Al2 O6 Th1 Yb1 in Pmn2_1, no. 31; r2SCAN; enthalpy of formation: -3.52 eV atom⁻¹
Cs2 F6 K1 Lu1 in Fm-3m, no. 225; r2SCAN; enthalpy of formation: -3.59 eV atom⁻¹
Cd1 Cs1 Cu1 I6 in P2, no. 3; r2SCAN+rVV10; enthalpy of formation: -0.64 eV atom⁻¹
zircon-type samarium orthovanadate; r2SCAN; enthalpy of formation: -3.29 eV atom⁻¹
Nb1 O6 Rb2 Ta1 in Ima2, no. 46; r2SCAN; enthalpy of formation: -2.77 eV atom⁻¹
Cu3 Pd1 Ta1 Te4 in Cm, no. 8; r2SCAN; enthalpy of formation: -0.27 eV atom⁻¹
Cu1 N2 P1 Th2 in P6_3/mmc, no. 194; r2SCAN; enthalpy of formation: -1.60 eV atom⁻¹
GaSeBr in Pnnm; HSE06+D3; enthalpy of formation: -0.81 eV atom⁻¹
BiO(IO3) (bismuthyl iodate) in P2_1/c, no. 14; r2SCAN+rVV10; enthalpy of formation: -0.85 eV atom⁻¹
Ag1 La1 Sb2 in I4/mmm, no. 139; r2SCAN+rVV10; enthalpy of formation: -0.85 eV atom⁻¹
B1 La3 O9 W1 in P6_3, no. 173; r2SCAN; enthalpy of formation: -3.32 eV atom⁻¹
chalcopyrite cadmium tin diphosphide; r2SCAN; enthalpy of formation: -0.18 eV atom⁻¹; vs experiment: formation enthalpy = -0.233 eV/atom
Ge4 Ir4 La3 in I-43m, no. 217; r2SCAN; enthalpy of formation: -0.82 eV atom⁻¹
Ag1 Ca1 Pd1 in Pnma, no. 62; r2SCAN; enthalpy of formation: -0.48 eV atom⁻¹
B1 Ga1 Mg1 Pd6 in F-43m, no. 216; r2SCAN; enthalpy of formation: -0.54 eV atom⁻¹
As4 Ba2 In2 Mg1 in C222, no. 21; HSE06; enthalpy of formation: -0.81 eV atom⁻¹
CuBe2GaS4 in I-4; r2SCAN; enthalpy of formation: -0.95 eV atom⁻¹
B2 N1 Zr2 in R-3m, no. 166; r2SCAN; enthalpy of formation: -1.37 eV atom⁻¹
TiTa2Te6 in P-31m; r2SCAN+rVV10; enthalpy of formation: -0.54 eV atom⁻¹
Ba3Ca2Au2Te2 in R-3m; r2SCAN+rVV10; enthalpy of formation: -1.23 eV atom⁻¹
rock salt lead monotelluride in Fm-3m, no. 225; r2SCAN; enthalpy of formation: -0.50 eV atom⁻¹; vs experiment: formation enthalpy = -70.71 kJ/mol
3R-tungsten(IV) selenide; r2SCAN+D4; enthalpy of formation: -0.61 eV atom⁻¹; vs experiment: WSe2 (P63/mmc): formation enthalpy = -190 kJ/mol (at 298 K)
Ga1 Nb1 O6 Sr2 in R-3, no. 148; r2SCAN+rVV10; enthalpy of formation: -3.05 eV atom⁻¹
cadmium thiogallate (CdGa2S4); HSE06; enthalpy of formation: -0.82 eV atom⁻¹